Formula; Space group; Case; Functional; Remark; Result; measured
Pt8Hf; I4/mmm; -; HISS; -; mean atomic volume 15.4 Å3/atom; -
IrSF; P3m1; -; vdW-DF-C09; -; B0 82 GPa; -
GeSbTe3; R3m; -; vdW-DF3-opt1; -; density of states within about 0.2 eV of the Fermi energy 0.584 states/eV per atom; -
InSr3O; Pm-3m; +2% isotropic strain within the (001) plane; GGA-PBEsol; -; "density of states within about 0.2 eV of the Fermi energy 0.912 states/eV per atom; ħω_p (directional average) 2.843 eV; ab-plane unscreened plasma frequency 2.703 eV; intraband plasma energy for polarisation parallel to the c axis 3.104 eV; ρ0λ averaged over transport directions 22.19 10⁻¹⁶ Ω m²; basal-plane ρλ 26.36 10⁻¹⁶ Ω m²"; -
AlLaSeS; Pm; +0.8% isotropic strain within the (001) plane; HSE06; -; lowest optical phonon frequency at Γ (imaginary shown as negative) 120.1 1/cm; -
Hg3MgSe2Te2; Cmm2; -; r²SCAN; doubtful: the gap is so narrow that the bands may be inverted; electron band mass 0.03 m0; -
Co3Al2Ge2; Immm; -; PBEsol+DMFT; -; "largest paramagnetic-state d-shell local moment at long times 0.196 μB; largest equal-time local magnetic moment of any d shell 1.345 μB; mass enhancement m*/m 1.323"; -
AlCuNiTa; F-43m; -; RPA@r2SCAN; -; E_form -0.25 eV/atom; -
PtSSe; C2/m; -1.2% biaxial strain in the (100) plane; vdW-DF-cx; -; "strain energy 3.563 meV atom⁻¹; average in-plane normal stress (+ tensile, − compressive) -2.221 GPa"; -
MoN; P63/mmc; +1.2% biaxial strain in the (11-20) plane; GGA-PBEsol; without LO-TO splitting; highest Γ-point phonon frequency 587 1/cm; -
Ga2AlAs3; Cmc21; -; r²SCAN; -; "D_calc 4.748 g/cc; nearest-neighbor distance averaged over all atoms 2.451 Å; cell length a 4.000 Å; unit-cell parameter b 20.76 Å; lattice parameter c 6.589 Å; average bond length from As to its 4 closest atoms 2.456 Å"; -
PtRu2Hf3; P4/mmm; -; r2SCAN+rVV10; -; mean atomic volume 17.1 Å3/atom; -
ZnCo2Ge2; P-3m1; -; SevenNet-l3i5 (machine-learned potential); -; mean atomic volume 13.8 Å3/atom; -
Au3Na2KSbAs; R3m; -; PET-OMAD-S (machine-learned potential); -; mean atomic volume 24.6 Å3/atom; -
BiMgCaI; R-3m; -; r2SCAN+D3(BJ); -; theoretical E_gap 1.72 eV; -
PbSn3Se4; Cmmm; -; PET-OMat-S (machine-learned potential); -; mean atomic volume 28.4 Å3/atom; -
YRa2AsO6; Fm-3m; -; BEEF-vdW; -; "VRH shear modulus G 81.22 GPa; Hill Young's modulus EH 201.2 GPa; VRH Poisson's ratio 0.239; polycrystalline longitudinal elastic wave velocity vl 5.445 km/s; aggregate shear-wave velocity VS 3.190 km/s"; -
Sn2ZnBeAs4; I-4; -; r²SCAN; -; "cell length a 5.730 Å; lattice parameter c 11.55 Å; D_calc 5.352 g/cc; nearest-neighbor distance averaged over all atoms 2.390 Å; average bond length from Sn to its 4 closest atoms 2.622 Å"; -
GaAlSi2O6; P31m; -; rMS-RPBEl; -; electron band mass 0.40 m0; -
EuAg4Sb2; R-3m; -; LDA+U+SOC; -; net spin moment 1.00 μB/atom; saturation moment per atom = 0.9857 μB (trigonal CaCu4P2-type, single crystal, in a saturating field, 2 K, VSM magnetisation)
AgCuZr; I4mm; -; HSE06; -; "density of states within about 0.2 eV of the Fermi energy 0.272 states/eV per atom; mean Fermi velocity ⟨vF⟩ 3.027 10⁵ m/s"; -
hcp iron; P63/mmc; -0.75% isotropic strain within the (11-20) plane; PET-OMat-S (machine-learned potential); -; "strain energy 1.513 meV atom⁻¹; average in-plane normal stress (+ tensile, − compressive) -3.432 GPa"; -
AgYSe2; P2/m; -; HSE06; -; theoretical E_gap 2.45 eV; -
La2S2Po; C2/m; -; GGA-PBEsol; -; theoretical E_gap 1.58 eV; -